Calculated properties

| Formula | Space group | Theory | Average volume per atom [Å³ per atom] | observed |
|---|---|---|---|---|
| orthorhombic FeCoB | Fmmm | DFT (PBEsol) | 9 | - |
| K2PtCl6-type Rb2HfCl6 | - | SevenNet-0 (machine-learned potential) | 31 | - |
| monoclinic Cs2Mg2Br3I3 | Pm | DFT (PBEsol) | 36 | - |
| orthorhombic SnSi2CGe2 | Imm2 | DFT (PBE) | 20 | - |
| monoclinic PtCoNi2Si4 | Pm | DFT (PBEsol) | 13 | - |
| orthorhombic Zn5S4Se | Imm2 | DFT (PBEsol) | 20 | - |
| NiRu | P4/mmm | DFT (PBEsol) | 12 | - |
| tetragonal Ge | I4_1/amd | DFT (r2SCAN) | 23 | Ge (Fd-3m): volume 22.63 Å³/atom (diffraction) |
| chalcopyrite AgGaSe2 | I-42d | revPBE+D3(BJ) | 25 | volume 24.42 Å³/atom (diffraction) |
| tetragonal Hf3ZrO8 | I-42m | PET-OMat-S (machine-learned potential) | 11 | - |
| trigonal Au3CuBi2In2Sn | P3m1 | DFT (LDA) | 24 | - |
| cubic YPtGe | F-43m | DFT (PBEsol) | 22 | - |
| monoclinic Zn2GaAl2InO8 | C2/m | MACE-MPA-0+D3(BJ) (machine-learned potential) | 11 | - |
| trigonal Hf2TiCN2 | P3m1 | DFT (r2SCAN) | 11 | - |
| monoclinic Na2PS3 | C2/m | DFT (PBEsol) | 22 | - |
| tetragonal BaSrHf2O6 | P4/mmm | DFT (PBE) | 14 | - |
| monoclinic PdAsP | Cc | PET-OMat-S (machine-learned potential) | 19 | - |
| ilmenite-type NaNbO3 | - | PBEsol+D3(BJ)-ATM | 12 | volume 12.83 Å³/atom (diffraction) |
| monoclinic BaPbTiSnO6 | Pm | DFT (PBE) | 14 | - |
| tetragonal Ag2Sb2Te3Se | I4/mmm | DFT (PBEsol) | 26 | - |
| orthorhombic ZrPtSi2 | Pmn2_1 | PET-OMat-S (machine-learned potential) | 16 | - |
| cubic La3Ga | Pm-3m | MACE-MPA-0 (machine-learned potential) | 30 | - |
| hexagonal LiScS2 | P-6m2 | CHGNet 0.3.0 (machine-learned potential) | 21 | - |
| diamond cubic Si | Fd-3m | DFT (PBE) | 21 | volume 20.02 Å³/atom (300 K, diffraction) |